First-principles data

Cd2GeP4 (Pnma, #62), positive charge carriers (holes); HSE06 + SOC; thermoelectric power at 300 K and a carrier density of 1e+18 cm⁻³: 484 μV K⁻¹; thermoelectric power at 300 K and a carrier density of 1e+19 cm⁻³: 292 μV K⁻¹; thermoelectric power at 300 K and a carrier density of 1e+20 cm⁻³: 127 μV K⁻¹; thermoelectric power at 300 K and a carrier density of 1e+21 cm⁻³: 40 μV K⁻¹
Sr3Ni2O6 (R-3c); r2SCAN+U (remark: without LO-TO splitting); ω_max(Γ): 599 cm-1
NaBaP (P-62m, #189), n-type carriers; HSE06 + SOC; thermoelectric power at 900 K and a carrier density of 1e+18 cm⁻³: -542 μV K⁻¹; thermoelectric power at 900 K and a carrier density of 1e+19 cm⁻³: -346 μV K⁻¹; thermoelectric power at 900 K and a carrier density of 1e+20 cm⁻³: -171 μV K⁻¹; thermoelectric power at 900 K and a carrier density of 1e+21 cm⁻³: -65 μV K⁻¹
Rb2LuScS4 (P-3m1, #164); r2SCAN+rVV10; constant-volume specific heat capacity at 298 K: 0.359 kJ/(kg K)
NaMnSi2O6 clinopyroxene; r2SCAN+U; Si–O nearest-neighbor distance: 1.60 Å; Mn–O nearest-neighbor distance: 1.91 Å; Na–O nearest-neighbor distance: 2.32 Å
CaZrO3 (R-3, #148); r2SCAN; static dielectric constant: 14.2 [experimental value: CaZrO3 (orthorhombic perovskite, Pnma): static permittivity 30]
defect chalcopyrite CdAl2Te4 (I-4), at 600 K; r2SCAN+rVV10; phonon frequency at 50% of cumulative κ_lat (grain size 100 nm): 33 cm-1; phonon frequency at 90% of cumulative κ_lat (grain size 100 nm): 79 cm-1
Rb5Au3O2 (Pbam, #55); r2SCAN+rVV10; one-dimensional r.m.s. amplitude of vibration of rubidium atoms at 298 K: 0.164 Å; one-dimensional r.m.s. amplitude of vibration of gold atoms at 298 K: 0.165 Å; one-dimensional r.m.s. amplitude of vibration of oxygen atoms at 298 K: 0.124 Å
YOF (Pnma, #62); r2SCAN (remark: without LO-TO splitting); ω_max(Γ): 556 cm-1
ullmannite-type PdSbS (P213); PBEsol + SOC; electrical resistivity at 300 K: 53.0 μΩ cm
YAlSe3 (Pm); r2SCAN; refractive index with the optical electric field at polar angle 83° from the z-axis and azimuthal angle 180° from the x-axis: 2.207; refractive index with the optical electric field at polar angle 7° from the z-axis and azimuthal angle 0° from the x-axis: 2.358; refractive index for light polarized along the b axis: 2.468
CdZnGe2As4 (I-4); r2SCAN; one-dimensional r.m.s. amplitude of vibration of cadmium atoms at 298 K: 0.118 Å; one-dimensional r.m.s. amplitude of vibration of zinc atoms at 298 K: 0.114 Å; one-dimensional r.m.s. amplitude of vibration of germanium atoms at 298 K: 0.092 Å; one-dimensional r.m.s. amplitude of vibration of arsenic atoms at 298 K: 0.095 Å
TmAuSn (F-43m); HSE06; S (undoped, 300 K): 17 μV K⁻¹; S (undoped, 600 K): 5 μV K⁻¹; S (undoped, 900 K): 3 μV K⁻¹
Sr4GeN4 (C2/c); r2SCAN; phonon cut-off frequency ν_max: 655 cm-1; zone-center wavenumber νLO of the highest longitudinal mode: 655 cm-1; DOS-weighted average phonon frequency ωav: 265 cm-1; θD (from mean phonon frequency): 509 K; maximum phonon gap width Δω_max: 55 cm-1; vibrational zero-point energy: 49.4 meV/atom
PtGeO4 (C2/m, #12), at 300 K; r2SCAN+rVV10; median group velocity of heat-carrying phonons along the direction of highest thermal conductivity: 3.4 km s⁻¹; median lifetime of the phonons responsible for heat conduction along the easiest heat-flow direction: 27 ps
SrO2 (C2/c, #15); HSE06; ε_inf: 2.96; refractive index (RI): 1.72; optical anisotropy Δn: 0.117; reflectance in the transparent region below the gap: 0.070; electronic polarisability: 4.14 Å³ per formula unit